- AgGaS2 (Pna21): HISS calculated smallest direct gap 2.913 eV [lab value: AgGaS2 (Pna21): band gap = 2.7 eV (nanostructure, 295 K, optical absorption)]
- rhombohedral CoAuSn6 (R-3), Pt_Au center, site fraction 1/4: r²SCAN+SOC (remark: doubtful: it includes the strain energy of another functional's geometry) ΔE_sub -0.44 eV
- Ba2Nb2O7 (C2/m), Ca substituting for Ba, 1 in 6: DFT-HSE06 calculated widest gap in the density of states around E_F 5.688 eV, calculated energy gap between occupied and unoccupied states 5.688 eV
- W2Mo2P5As3 (Cm), neutral Mo-on-W antisite (next to 3 As and 4 P), 36-atom cell, from the pure elements: DFT-HSE06 (remark: doubtful: it includes the strain energy of another functional's geometry) E_f -0.58 eV
- Hf2Pt2S3Se5, neutral S_Pt center in a sheet, calculated in a cell of 36 atoms: HISS (remark: doubtful) CBM depth below vacuum 4.68 eV
- BaSrSn2Se4 (P2/m), I substituting for Se (next to 1 Ba, 3 Sn and 2 Sr), 1 in 16: DFT-HSE06 calculated widest gap in the density of states around E_F 1.415 eV, calculated energy gap between occupied and unoccupied states 0.000 eV
- cubic TiPtCu4 (F-43m), Sc_Ti center, site fraction 1/4: HISS DOS near E_F (about ±0.4 eV) 0.357 states/eV per atom
- tetragonal HfZrNb2Si2 (I4mm), Bi_Si center (next to 4 Hf, 4 Nb and 1 Zr), site fraction 1/10: v2-sregTM DOS near E_F (about ±0.4 eV) 0.469 states/eV per atom
- monoclinic NaPb2O6I (P2_1/c), F_O center (site 3 of 3), site fraction 1/24: r²SCAN+rVV10 net spin magnetization integrated over the cell 1 Bohr magnetons, maximum spin magnetic moment on a single atom 0.181 Bohr magnetons
- tetragonal PtAlO4 (I4_1md), neutral Pt_Al center, calculated in a cell of 24 atoms: DFT-HSE06 (remark: doubtful: the average over energy may be far from the value at the Fermi level itself, and can even change the other way) DOS near E_F (about ±0.4 eV) 0.329 states/eV per atom
- tetragonal Y3Cu2Al (P4/mmm), (110) slab, 7.3 Å thick: DFT-r2SCAN work function 3.43 eV
- hexagonal Zr3Nb2Sn3 (P6_3/mcm), neutral V_Sn center, 32 atoms per supercell, pure elements as reference: TM (remark: doubtful: it includes the strain energy of another functional's geometry) E_f 4.43 eV
- monoclinic MnPdO4 (C2/m), two-dimensional (2D) nanosheet, 1 monolayer: rVV10 (remark: not the ground state) CBM depth below vacuum 6.99 eV
- L12 CrPt3 (Pm-3m), Nb_Cr center, site fraction 1/8: MACE-MPA-0 (machine-learned potential) ΔE_sub -1.50 eV
- monoclinic La2Zn2Al3 (P2_1/m), neutral V_La center (12-fold site), calculated in a cell of 28 atoms: DFT (LDA) DOS near E_F (about ±0.4 eV) 0.699 states/eV per atom
- In2AlN3 (P63mc), Ge substituting for Al, 1 in 8: r²SCAN+SOC (remark: doubtful) ΔE_sub 3.23 eV
- Ti6Co7 (R-3m), (10-11) surface, 8.1 Å film: MACE-MPA-0 (machine-learned potential) γ_surf 2.30 J/m2
- CaSnO3 (Cmcm), (110) surface, 9.0 Å film: DFT (LDA) CBM depth below vacuum 4.52 eV
- rhombohedral MgZnGa4O8 (R3m), neutral O_i center, calculated in a cell of 28 atoms: DFT-PBEsol calculated widest gap in the density of states around E_F 1.875 eV, calculated energy gap between occupied and unoccupied states 1.875 eV [lab value: undoped Zn0.5Mg0.5Ga2O4 (alloy, spinel, Fd-3m): optical gap = 4.75 eV (single crystal, pseudo-direct, optical absorption)]
- monoclinic Zr2Ni7 (C2/m), (001) slab, 11.9 Å thick: DFT-r2SCAN mean nearest-neighbor separation 2.445 angstrom, film thickness (nucleus to nucleus) 9.997 angstrom, minimum nearest-neighbour distance 2.325 angstrom
- C15 YbFe2, neutral V_Yb center, 24-atom host supercell, Yb-rich regime: DFT-PBEsol E_f 2.37 eV
- monoclinic Cs3KAg2Sb2 (Pm): DD-PBE0 calculated widest gap in the density of states around E_F 1.883 eV, calculated energy gap between occupied and unoccupied states 1.883 eV
- Y2Zn2Al (P4/mbm), (100) surface, 6.9 Å film: WC (remark: doubtful: it includes the strain energy of another functional's geometry) γ_surf 1.51 J/m2
- Cs4ZnAs2 (R-3m): DFT-HSE06 atomic volume 46.7 Å^3/atom